DFT results

When BaLu2ZnSe5 (space group I4/mcm) is calculated with TASK, the theoretical smallest direct gap is 1.592 eV.

When Zn2OCl2 (space group P-3m1) is calculated with HSE06+D3, the lowest optical phonon at the zone centre (negative if imaginary) is -63.88 cm⁻¹.

When CaMg3Ge8 (space group R-3m) is calculated with AM05, the formation energy is -0.2 eV per atom.

When Pd7In (space group I4/mmm) (uniaxial strain ∥ [100]: +3%, transverse dimensions constant) is calculated with hybrid DFT (HSE06), the theoretical band gap is 0.0 eV.

We ran PET-OMAD-S (machine-learned potential) on MgZn2Te3 (space group P-4m2) and found that its volume is 30 Å³ per atom.

When ordered TiS1.5Te0.5 (space group P3m1) is calculated with BEEF-vdW, the density of states within about 0.2 eV of the Fermi level is 0.440 states/eV per atom.

We ran DFT (r2SCAN) on GaAlBAs3 (space group P3m1) ((0001) in-plane biaxial strain of -1.5%) and found that its theoretical band gap is 0.6 eV.

We ran B1WC on KNaCaSn (space group F-43m) and found that its theoretical band gap is 1.4 eV.

When magnesium telluride (MgTe) (space group R3m) (under an applied pressure of 1.5 GPa) is calculated with LC-ωPBE, the theoretical smallest direct gap is 8.047 eV. When MgTe (F-43m) at ambient pressure is measured, the band gap is 3.67 eV (2 K).

We ran DFT (r2SCAN) on InGeTe2 (space group R-3m) ([1-100] axis strained uniaxially by +0.5%) and found that its mean transverse strain is -0.164 %.

When CsMgSbCl6 (space group P312) is calculated with DFT (r2SCAN), the lowest optical phonon at the zone centre (negative if imaginary) is 28.89 cm⁻¹, the mean electronic relative permittivity is 2.802, the long-wavelength refractive index (mean over directions) is 1.674 and the birefringence (extraordinary less ordinary index) is -0.138.

We ran mBEEF on hexagonal magnesium diboride and found that its density of states within about 0.2 eV of the Fermi level is 0.216 states/eV per atom and its mean Fermi velocity is 8.588 10⁵ m/s.

When Ba4HfGe3O12 (space group P4/mmm) is calculated with DFT-LDA, the theoretical band gap is 1.6 eV.

We ran DFT (r2SCAN) on ordered LaAl1.5Ga0.5 (space group Pmm2) and found that its electron-phonon coupling constant λ is 0.489 and its electrons' mean free path at 300 K is 4.898 nm.

When ScInAlN3 (space group P-3m1) is calculated with DFT (r2SCAN) (remark: doubtful), the lattice thermal conductivity along the c axis at 300 K is 6.455 W/(m K).

We ran DFT (PBEsol) on ordered VMo0.5W0.5 (space group Pmmm) and found that its density of states within about 0.4 eV of the Fermi level is 0.915 states/eV per atom, its highest zone-centre vibration of the computed cell is 314.6 cm⁻¹ and its energy of mixing from VMo and VW in the Cmmm structure is -0.195 meV/atom.

We ran DFT (PBEsol) on BaEu4Cd (space group P4/mmm) and found that its density is 6.339 g/cm³, its mean distance to the nearest neighbour is 3.553 Å, its lattice constant a is 3.899 Å, its lattice constant c is 14.78 Å and its mean distance from the Cd site to its 12 nearest neighbours is 3.503 Å.

We ran HISS+SOC on YScNi2Al4 (space group Amm2) and found that its density of states within about 0.2 eV of the Fermi level is 0.303 states/eV per atom.

When SnGe4C (space group P3m1) is calculated with DFT-LDA, the formation energy is 0.5 eV per atom.

When BaSrInRh3O8 (space group R3m) is calculated with mBEEF (remark: doubtful: the cell and its end members may not have kept one structure), the energy of mixing from Sr2InRh3O8 and Ba2InRh3O8 in the R3m structure is 11.33 meV/atom.

We ran DFT-LDA on BeCd3Te4 (space group P-43m) (remark: doubtful: it includes the strain energy of another functional's geometry) and found that its formation energy is -0.3 eV per atom.

When MnCuP4 (space group P2/m) is calculated with DFT (PBEsol), the volume is 13 Å³ per atom.

When Mg7In (space group Fm-3m) is calculated with DFT (r2SCAN), the volume is 22 Å³ per atom.

When CdTi2C (space group R3m) is calculated with DFT (PBEsol), the elastic Debye temperature is 386.9 K.

When BeZnGe2P2As2 (space group P1) is calculated with hybrid DFT (HSE06), the formation energy is -0.3 eV per atom.

We ran r2SCAN+D4 on ordered InAs0.5P0.5 (space group P4/mmm) and found that its volume is 22 Å³ per atom.

We ran DFT (PBEsol) on ordered Cd0.75Hg0.25S0.5Se0.5 (space group R3m) and found that its shear modulus (Hill average) is 15.88 GPa, its Young's modulus (Hill average) is 43.51 GPa, its elastic constant C11 is 82.37 GPa, its elastic constant C12 is 44.84 GPa, its elastic constant C13 is 40.18 GPa and its elastic constant C33 is 88.09 GPa.

When magnesium selenide (MgSe) (space group P2_1/m) (under an applied pressure of 1.5 GPa) is calculated with PET-MAD-S 1.6 (machine-learned potential) (remark: without LO-TO splitting), the highest zone-center phonon is 371 cm⁻¹.

When Pt6CdAg3 (space group Pm) is calculated with PET-MAD-S 1.6 (machine-learned potential), the bulk modulus is 167 GPa.

When Ga6N2P3As (space group P3m1) (biaxially strained by +3% in the (0001) plane, cell otherwise fixed) is calculated with hybrid DFT (HSE06), the theoretical band gap is 0.0 eV.

When SrS2 (space group Immm) (on the lattice of BaS2) is calculated with hybrid DFT (HSE06), the mean distance to the nearest neighbour is 2.474 Å and the mean distance from the Sr site to its 8 nearest neighbours is 3.226 Å.

We ran MACE-MPA-0 (machine-learned potential) on In3SbSe2 (space group I4/mmm) and found that its volume is 27 Å³ per atom.